r2SCAN+D3(BJ)-ATM run on C10Cl8 (space group P21/c) finished: cell volume per atom = 18.3 Å3/atom [experiment: volume = 17.53 Å³/atom (100 K, diffraction)]
r2SCAN run on Ni5Bi3In4 (space group P3m1) finished: cell volume per atom = 20.5 Å3/atom
HISS run on Pd4NiCuSn2 (space group Pmmm) finished: cell volume per atom = 15.0 Å3/atom
r2SCAN+D3(BJ) run on Ga₄In₂SeTe₅ (space group Cm, No. 8) finished: cell volume per atom = 31.3 Å3/atom
r2SCAN run on Fe4Co2PtNi3 (space group Amm2) finished: cell volume per atom = 11.7 Å3/atom
LDA run on 3R-molybdenum(IV) selenide finished: cell volume per atom = 19.7 Å3/atom
r2SCAN run on Al₃Nb₄ (space group I4/mmm, No. 139) finished: cell volume per atom = 17.4 Å3/atom
PBEsol run on BGaZr₂ (space group R-3m, No. 166), -0.5% biaxial strain parallel to (11-20) finished: cell volume per atom = 17.1 Å3/atom
PBEsol run on Ge₄P₄Ru (space group P1, No. 1), [100] axis strained uniaxially by -0.75% finished: cell volume per atom = 17.9 Å3/atom
r2SCAN run on full-Heusler TiFe2Ge (space group Fm-3m) finished: cell volume per atom = 11.8 Å3/atom
MACE-MPA-0 (machine-learned potential) run on CuMoTi₆ (space group I4/mmm, No. 139) finished: cell volume per atom = 15.9 Å3/atom
PBEsol run on AgAu₄Ba₂Sb₃ (space group P-4m2, No. 115), [110] axis strained uniaxially by +0.75% finished: cell volume per atom = 25.1 Å3/atom
HSE06 run on CV₃ (space group Pnma, No. 62) finished: cell volume per atom = 10.7 Å3/atom
PET-OMat-S (machine-learned potential) run on Ga₅IrZr (space group P4/mmm, No. 123) finished: cell volume per atom = 17.5 Å3/atom
SevenNet-0 (machine-learned potential) run on NiO₂Rb₃ (space group P4₂/mnm, No. 136), [110] axis strained uniaxially by +0.75% finished: cell volume per atom = 25.3 Å3/atom
PET-OMat-S (machine-learned potential) run on Hf₃In₃IrPd (space group P-6, No. 174), -2% biaxial strain parallel to (11-20) finished: cell volume per atom = 19.9 Å3/atom
HSE06 run on CaNaNbO₆Pb (space group F-43m, No. 216) finished: cell volume per atom = 13.3 Å3/atom
HSE06 run on BaCd₂K₂S₄ (space group C2/m, No. 12) finished: cell volume per atom = 30.6 Å3/atom
PBEsol run on AsIn₂Sb (space group Pmc2₁, No. 26) finished: cell volume per atom = 31.0 Å3/atom
MACE-MPA-0 (machine-learned potential) run on manganese diboride (space group P6/mmm, No. 191), [0001] axis strained uniaxially by +1.2% finished: cell volume per atom = 7.2 Å3/atom [experiment: unstrained MnB2 (P6/mmm): volume = 7.92 Å³/atom (diffraction)]
r2SCAN run on Pt5Cu7 (space group Cm), -3% biaxial strain in the (001) plane finished: cell volume per atom = 13.0 Å3/atom
PBEsol run on NiO₄V (space group P2/c, No. 13) finished: cell volume per atom = 9.1 Å3/atom
HISS run on TaCo3 (space group P63/mmc) finished: cell volume per atom = 11.4 Å3/atom [experiment: TaCo3 (Pm-3m): volume = 12.36 Å³/atom (diffraction)]
EAM (force field) run on Cu₉Pd₂Pt (space group P4/mmm, No. 123) finished: cell volume per atom = 12.4 Å3/atom
MACE-MPA-0 (machine-learned potential) run on BeCd₃S₂Te₂ (space group R3m, No. 160) finished: cell volume per atom = 27.8 Å3/atom
HSE06 run on Ba₂GeSe₄ (space group P2₁/m, No. 11) finished: cell volume per atom = 31.6 Å3/atom [experiment: volume = 30.72 Å³/atom (diffraction)]
r2SCAN run on Co₂IrNb (space group Amm2, No. 38) finished: cell volume per atom = 12.9 Å3/atom
rVV10 run on α-O (space group C2/m) finished: cell volume per atom = 17.3 Å3/atom
PBEsol run on CoGe₂Ni (space group P2₁/m, No. 11) finished: cell volume per atom = 12.5 Å3/atom
PET-MAD-S 1.6 (machine-learned potential) run on BiTiZr₂ (space group Cmcm, No. 63) (remark: doubtful: it relaxed to a cell whose proportions differ from the given one's by over 8%) finished: cell volume per atom = 23.0 Å3/atom
PET-OMat-S (machine-learned potential) run on MoNb₄V₄ (space group I4/mmm, No. 139) finished: cell volume per atom = 15.9 Å3/atom
r2SCAN run on antiperovskite InNSc₃, at 3 GPa finished: cell volume per atom = 17.3 Å3/atom [experiment: InNSc3 (Pm-3m) at ambient pressure: volume = 17.60 Å³/atom (diffraction)]